Computed values

Calculations on Mn$_5$Fe [Amm2, No. 38] with r²SCAN+rVV10 yield a volume per atom of 10 Å³ per atom.
With PET-OMat-S (machine-learned potential), we obtain for Nb$_5$W [Cmmm, No. 65] a volume per atom of 18 Å³ per atom.
Measurements on BiSeI (Pnma) find a volume of 32.34 Å³/atom (293 K, diffraction). Calculations on BiSeI [P2$_1$/m, No. 11] with r²SCAN+D3(BJ) yield a volume per atom of 36 Å³ per atom.
With PET-OMat-S (machine-learned potential), we obtain for CoPSe [P2$_1$/c, No. 14] (-1.2% biaxial strain parallel to (100)) a volume per atom of 15 Å³ per atom.
Calculations on B$_2$Al$_5$As$_4$Bi$_3$ [R3m, No. 160] (under 4 GPa pressure) with r2SCAN yield a volume per atom of 23 Å³ per atom.
With PBEsol, we obtain for CaSiCl$_6$ [Fm-3m, No. 225] a volume per atom of 29 Å³ per atom.
With LDA, we obtain for In2AlN3 [P3m1] (+1.5% uniaxial strain along [0001]) a volume per atom of 14 Å³ per atom.
With PET-OMat-S (machine-learned potential), we obtain for chalcopyrite CdGeAs2 [I-42d] (+0.75% biaxial strain in the (110) plane) a volume per atom of 27 Å³ per atom.
Calculations on NaSrHfNbO6 [F-43m] with SevenNet-l3i5+D3(BJ) (machine-learned potential) yield a volume per atom of 13 Å³ per atom.
With MACE-MPA-0 (machine-learned potential), we obtain for Ba$_6$Ni$_5$O$_{15}$ [R32, No. 155] (under 9 GPa pressure) a volume per atom of 13 Å³ per atom.
When V3Rh (Pm-3n) is measured, the volume is 13.54 Å³/atom (diffraction). Calculations on A15 V$_3$Rh with PET-OMat-S (machine-learned potential) yield a volume per atom of 14 Å³ per atom.
With PBEsol, we obtain for CaIn$_2$As$_2$ [P6$_3$/mmc, No. 194] a volume per atom of 26 Å³ per atom.